First-principles data

When TiIrPdCu (No. 216) is calculated with HSE12s, the electronic DOS in a window of about ±0.2 eV centered on the Fermi energy is 0.220 states/eV per atom and the mean Fermi velocity ⟨v_F⟩ is 4.924 10⁵ m/s.
We ran DFT-PBEsol on ZrNiSi4 (R-3m) and found that its bulk modulus K is 141 GPa.
When LaHBr₂ (No. 160) is calculated with PET-MAD-S 1.6+D3(BJ) (machine-learned potential), the E_f is -2.0 eV atom⁻¹.
We ran r2SCAN+SOC on In4GaP4As (Imm2) and found that its atomic volume is 25 Å³ per atom.
When CuBiZrS4 (Imma) is calculated with DFT-PBEsol, the E_f is -0.9 eV atom⁻¹.
We ran hybrid DFT (HSE06) on A15 Cr₃Pt (at 3 GPa) and found that its atomic volume is 12 Å³ per atom. Experiment gives Cr3Pt (Pm-3n) at ambient pressure a volume of 13.08 Å³/atom (diffraction).
When B₃N₂As (No. 119) (-3.6% uniaxial strain along [001]) is calculated with DSH, the calculated band gap E_g is 1.9 eV.
When Rh₄SiP (No. 166) is calculated with DFT-PBEsol, the elastic constant C33 is 299.4 GPa, the elastic constant C44 is 125.3 GPa, the isotropically averaged Drude plasma energy is 7.045 eV, the bare in-plane plasma frequency ω_p,ab is 6.930 eV, the Drude plasma energy ħω_p along the c axis is 7.268 eV and the orientation-averaged ρλ product is 7.662 10⁻¹⁶ Ω m².
When Zr2InB2 (Cmmm) is calculated with r2SCAN+SOC, the atomic volume is 15 Å³ per atom.
We ran N12 on Ag₂ZnSnTe₄ (No. 82) and found that its E_f is -0.2 eV atom⁻¹.
We ran hybrid DFT (HSE06) on ZnGeO₃ (No. 38) and found that its calculated band gap E_g is 3.4 eV.
We ran hybrid DFT (HSE06) on Ta₄W₅ (No. 164) and found that its lowest optical phonon frequency at Γ (imaginary shown as negative) is 110.0 cm-1.